1. A-type lanthanum oxide, (0001)-plane biaxial strain: +3%: PBE calculated band-gap energy 3.57 eV; vs experiment: unstrained La2O3 (P-3m1): band gap 5.7 eV
2. PtNi3 in R-3m, No. 166: PBE net spin moment 0.58 μ_B/atom; vs experiment: Ni0.75Pt0.25 (alloy): saturation moment per atom 0.44 μB
3. HfNbO4 in P-4m2: LDA DOS near E_F (about ±0.2 eV) 0.646 states/eV per atom
4. SnPdCoAg in Pm, No. 6: PBEsol average distance from the Co site to its 12 nearest neighbors 2.770 Å
5. Sn2ZrS6, sheet: HSE06@PBE calculated E_g (direct) 2.332 eV
6. monoclinic dicopper tin trisulfide, (001)-plane biaxial strain: -2.4%: r2SCAN atomic volume 19.4 Å3/atom; vs experiment: unstrained Cu2SnS3 (Cc): volume 20.11 Å³/atom (diffraction)
7. Ge3SSeTe in P3m1, No. 156, (11-20)-plane biaxial strain: -1.5%: PBE a-axis length 3.972 Å, c lattice constant 10.26 Å, volumetric mass density 5.347 g/cm3, average nearest-neighbor distance ⟨d_NN⟩ 2.672 Å, shortest Se nearest-neighbour distance 2.661 Å, out-of-plane strain normal to (11-20) 0.713 %
8. B1 scandium monoselenide, uniaxial strain ε = +2.4% along [111]: PBE DOS near E_F (about ±0.2 eV) 0.642 states/eV per atom, ⟨v_F⟩ 6.148 10⁵ m/s, strain energy per atom 2.283 meV per atom, uniaxial tensile stress (negative in compression) 1.473 GPa
9. Hg2SSe in P3m1, No. 156: revPBE+D3(BJ) (remark: without LO-TO splitting) highest phonon wavenumber at q = 0 (without LO–TO splitting) 243 cm⁻¹
10. MoWS2Se2, sheet, +0.75% in-plane biaxial strain: Stillinger-Weber (force field) softest optical mode frequency at q = 0 (negative if unstable) 126.5 cm⁻¹
11. InSbSe2 in I4/mcm, No. 140: PET-OMAD-S (machine-learned potential) atomic volume 26.4 Å3/atom
12. PbCdSe2 in P4mm, No. 99, P = 1 GPa: r2SCAN+rVV10 a-axis length 5.236 Å, c lattice constant 3.897 Å, volumetric mass density 7.423 g/cm3, average nearest-neighbor distance ⟨d_NN⟩ 2.763 Å, shortest Se nearest-neighbour distance 2.674 Å, longest Se bond length in the first coordination shell 2.674 Å